Computed values

| compound | space group | case | functional | remark | ionization energy [eV] | lab value |
|---|---|---|---|---|---|---|
| SnGeSSe | Pmc21 | sheet, 2 layers | HSE06@PBE | doubtful | 5.2 | - |
| GeSiO4 | P-421m, No. 113 | (100) surface, 8.6 Å film | HSEsol | - | 9.8 | - |
| Ge2SSe | Pmc21, No. 26 | ultrathin sheet, 2 layers | optB86b-vdW | doubtful | 4.9 | Ge2SSe (alloy, Pnma): ionisation energy = 5.6 eV (XPS) |
| SrLaGaO4 | I4mm, No. 107 | (100) surface, 3.8 Å film | GGA-PBE | - | 4.4 | - |